At the SevenNet-l3i5 (machine-learned potential) level, 2H-Au shows a B_0 of 136 GPa. In the lab, Au (Fm-3m) shows a bulk modulus of 171 GPa. At the DFT (PBEsol) level, Pb2SSe (P4/nmm, No. 129) (2 + 2 superlattice) shows a V/N of 27.1 Å³ per atom. At the hybrid DFT (HSE06) level, BaCaO4 (Cmme, No. 67) (2 + 2 superlattice) shows an average electron effective mass of 0.67 mₑ. At the hybrid DFT (HSE06) level, AlInSe2 (P4/mmm, No. 123) (1 + 1 superlattice) shows a B_0 of 63 GPa. At the PET-OMat-S (machine-learned potential) level, CoCuNiSi3 (R3m, No. 160) shows a B_0 of 150 GPa. At the hybrid DFT (HSE06) level, Fe2Ga (P-3m1, No. 164) shows a density of electronic states g(E) within roughly 0.4 eV on either side of the Fermi level of 0.224 states/eV per atom, a DOS spin polarization near E_F of 6.86 % and a max. atomic spin moment m_s of 2.791 μB. At the PET-OMat-S (machine-learned potential) level, Ir2Rh2TaTiZn2 (P-4m2, No. 115) (1 + 1 superlattice) shows a B_0 of 214 GPa. According to GAM, ZrTiIr (Imma) has an E_f of -0.64 eV per atom. At the DFT (PBEsol) level, cubic CaGeO3 perovskite (Pm-3m) shows an average electron effective mass of 0.20 mₑ. According to mBEEF, α-AgGaO2 (remark: doubtful) has a hole eff. mass (directional harmonic avg.) of 0.720 mₑ. At the PET-MAD-S 1.6 (machine-learned potential) level, AgAl (P-3m1, No. 164) (2 + 2 superlattice) shows a V/N of 16.6 Å³ per atom. As measured, AgAl (R-3m) has a volume of 17.18 Å³/atom (diffraction). At the MACE-MPA-0 (machine-learned potential) level, AsHgP (R3m, No. 160) shows an E_f of 0.04 eV per atom. According to r2SCAN-L, Sr2CdSi (Amm2) has an E_f of -0.35 eV per atom. According to DFT (r2SCAN), rocksalt MgTe has an onset of the high-absorption region (α ≥ 10/μm) of 3.008 eV, a spectral reflectance at 589 nm of 26.12 %, an index of refraction n for 589 nm light of 3.090, an Im(ñ) at 589 nm of 0.000 and an index of refraction n for 193 nm light of 1.704. At the DFT (PBEsol) level, Cd2CsRbSb2 (P4mm, No. 99) shows a V/N of 34.4 Å³ per atom. At the DFT (r2SCAN) level, Ni3Pd3Sn2 (Pmm2) (1 + 1 superlattice) shows a density of electronic states g(E) within roughly 0.4 eV on either side of the Fermi level of 0.680 states/eV per atom. At the MS-B86bl level, MnNi2Ta (I4/mmm, No. 139) shows a density of electronic states g(E) within roughly 0.4 eV on either side of the Fermi level of 0.635 states/eV per atom, a DOS spin polarization near E_F of -37.19 % and a max. atomic spin moment m_s of 2.515 μB. At the DFT (PBEsol) level, Au2Ta3W3 (R32, No. 155) (1 + 1 superlattice) shows a density of electronic states g(E) within roughly 0.4 eV on either side of the Fermi level of 1.031 states/eV per atom, a shear modulus (VRH average) of 83.78 GPa, a Hill-averaged Young's modulus of 226.0 GPa, a maximum phonon frequency at Γ (simulation cell) of 242.6 cm⁻¹, a Poisson's ratio (Hill) of 0.349 and a v_L (polycrystal) of 4.402 km s⁻¹. According to PBEsol+DMFT, Al2Co2NbRu2Ta (P-4m2, No. 115) (2 + 2 superlattice) has a largest persistent d-electron local moment in the paramagnet of 0.657 μB, a maximum short-time (τ = 0) d-shell moment of 1.683 μB and a QP mass enhancement of 1.790. At the DFT (PBEsol) level, Ge2IrNi (P21/c, No. 14) (2 + 2 superlattice) shows a density of electronic states g(E) within roughly 0.4 eV on either side of the Fermi level of 0.332 states/eV per atom. According to hybrid DFT (HSE06), an isolated sheet of F2NpO2 (two layers, parallel, O over F) has a max. atomic spin moment m_s of 1.122 μB. At the MACE-MPA-0 (machine-learned potential) level, IrPtSi2 (Pmc21) (3 + 3 superlattice) shows an E_f of -0.71 eV per atom. According to EAM (force field), CoFePt2 (Pmm2, No. 25) has a V/N of 12.9 Å³ per atom. At the MACE-MPA-0+D3(BJ) (machine-learned potential) level, an isolated sheet of GeP (two layers, parallel, P over P) shows an interlayer binding energy E_b of the two sheets of 0.323 J m-2. According to DFT (PBEsol), CaMgO6Sn2 (Amm2, No. 38) (1 + 1 superlattice) has an orientationally averaged electronic relative permittivity ε_r,∞ of 4.329 and a directionally averaged long-wavelength refractive index of 2.081. According to DFT (r2SCAN), La2N4VW (Pmma, No. 51) (2 + 2 superlattice) has a theoretical bandgap of 0.00 eV. According to DFT (r2SCAN), AgAsGa3PSe2 (Pmm2, No. 25) (1 + 1 superlattice) has an average electron effective mass of 0.09 mₑ. At the DFT (LDA) level, ScInN2 (Cmmm) (1 + 1 superlattice) shows an average electron effective mass of 0.33 mₑ. According to DFT (LDA), AlGaHf2In2Ti2 (Pmm2, No. 25) (1 + 1 superlattice) has a density of electronic states g(E) within roughly 0.4 eV on either side of the Fermi level of 0.751 states/eV per atom. According to DFT (r2SCAN), Br2F2KRb (Cmmm, No. 65) (1 + 1 superlattice) has a theoretical bandgap of 2.40 eV. At the rev-vdW-DF2 level, GePoS (P21/m, No. 11) shows an average distance from S to its 2 nearest neighbors of 2.476 Å. At the DFT (r2SCAN) level, Bi2GeHg (I-42d, No. 122) shows an E_f of 0.19 eV per atom.